## SSn (Cmc2_1), conduction electrons
HSE06 + spin-orbit coupling results
thermopower at 900 K for a doping level of 1e+18 cm⁻³: -596 uV/K
thermopower at 900 K for a doping level of 1e+19 cm⁻³: -401 uV/K
thermopower at 900 K for a doping level of 1e+20 cm⁻³: -228 uV/K
thermopower at 900 K for a doping level of 1e+21 cm⁻³: -110 uV/K

## ClFOPb2 (Cmme)
r2SCAN results
largest phonon frequency in the Brillouin zone: 472 cm-1
zone-center wavenumber ν_LO of the highest longitudinal mode: 463 cm-1
average phonon frequency: 167 cm-1
T_D derived from the average phonon frequency: 320 K
largest gap in the phonon spectrum: 0 cm-1
zero-point energy (ZPE): 31.0 meV per atom

## BaH2 (Pnma)
r2SCAN results
specific heat at constant volume at 298 K: 0.327 kJ/(kg K)

## beta-P4Ru, valence-band holes
r2SCAN + spin-orbit coupling results
remark: The undoped crystal's own electrons and holes change the coefficient by 10 μV/K or more up to 10¹⁸ per cm³ at 900 K, and the second set's often at heavier doping and lower temperature too. Those values hang on the gap, and on giving electrons and holes the same relaxation time. r2SCAN usually makes a gap too narrow. HSE06 gives these bands a gap of 1.92 eV
(S²σ/τ)_max at room temperature: 21 ×10¹⁰ W/(m K² s)
(S²σ/τ)_max at T = 600 K: 40 ×10¹⁰ W/(m K² s)
(S²σ/τ)_max at T = 900 K: 49 ×10¹⁰ W/(m K² s)

## DyKS2 (R-3m), at 300 kelvin
r2SCAN+rVV10 results
frequency at which the normalised accumulated lattice thermal conductivity reaches 50%: 64 cm-1
frequency at which the normalised accumulated lattice thermal conductivity reaches 90%: 126 cm-1

## B6O18RhSr6Y (R-3)
r2SCAN results
E_f: -2.96 eV per atom

## Ba2MgSnS5 (Cmc21), at 300 K
r2SCAN+rVV10 results
median heat-carrier MFP: 8.4 nm
median v_g (heat carriers): 1.9 km s⁻¹
median phonon lifetime (heat-carrying modes): 4.5 ps

## CuS4ScZr (Imma)
HSE06 + spin-orbit coupling results
intrinsic Seebeck coefficient at 600 K: -170 uV/K
intrinsic Seebeck coefficient at 900 K: -90 uV/K

## CrGaS3 (Pnma), at 300 kelvin
r2SCAN results
grain-interior phonon thermal conductivity parallel to a at 100 nm grain size: 3.2 W/(m K)
lattice thermal conductivity along the b axis within a single 100 nm grain: 17 W/(m K)
phonon thermal conductivity in the c direction inside one 100 nm grain: 3.8 W/(m K)

## spinel Cr2HgO4
r2SCAN+U and HSE06 results
clamped-ion dielectric permittivity ε(∞): 5.10
ionic dielectric constant ε_ion: 7.18
optical refractive index: 2.26
optical anisotropy Δn: 0.000
below-bandgap Fresnel reflectance: 0.149
high-frequency polarizability α_∞: 11.3 Å³ per formula unit

## La2SiO4(CN2) (P21/c), electrons
r2SCAN + spin-orbit coupling results
remark: The electrons are so heavy that they may hop rather than move in bands, which the calculation assumes
thermopower at 600 K for a doping level of 1e+18 cm⁻³: -840 uV/K
thermopower at 600 K for a doping level of 1e+19 cm⁻³: -642 uV/K
thermopower at 600 K for a doping level of 1e+20 cm⁻³: -444 uV/K
thermopower at 600 K for a doping level of 1e+21 cm⁻³: -245 uV/K

## MgMn2O8V2 (Amm2), at 300 kelvin
r2SCAN+U results
lattice thermal conductivity (κ_l) along [100]: 2.8 W/(m K)
κ_L,b: 3.7 W/(m K)
lattice part of the thermal conductivity along c: 3.0 W/(m K)

## Cu2O (Pn-3m)
r2SCAN results
remark: without LO-TO splitting
highest-frequency Γ mode without LO–TO splitting: 646 cm-1
measured: highest zone-centre phonon = 605 cm⁻¹ (cuprite, single crystal, infrared reflectance with Kramers-Kronig transformation)

## Ca3ZnCoO6 (C2/c)
r2SCAN+U results
√⟨u²⟩ per Cartesian component for Ca at 298 K: 0.075 angstrom
√⟨u²⟩ per Cartesian component for Zn at 298 K: 0.081 angstrom
√⟨u²⟩ per Cartesian component for Co at 298 K: 0.056 angstrom
√⟨u²⟩ per Cartesian component for O at 298 K: 0.081 angstrom

## Cu2GeS4Sr (P3_221)
r2SCAN results
position of the strongest Raman peak: 358 cm-1
area percentage of the strongest Raman peak: 54
differential Raman cross section per unit volume of the strongest line: 8900 ×10⁻⁹ per cm per sr
total Raman scattering efficiency S: 16000 ×10⁻⁹ per cm per sr
mean ε_∞: 6.95

## Ge2La6S14Zn (P3)
r2SCAN results
remark: signs depend on the cell's orientation
electronic contribution to the electro-optic coefficient r13: 0.41 pm/V
electronic contribution to the electro-optic coefficient r51: 0.41 pm/V
electronic contribution to the electro-optic coefficient r22: -0.14 pm/V
electronic contribution to the electro-optic coefficient r33: -0.50 pm/V
electronic contribution to the electro-optic coefficient r41: 0.00 pm/V
electronic contribution to the electro-optic coefficient r11: 0.04 pm/V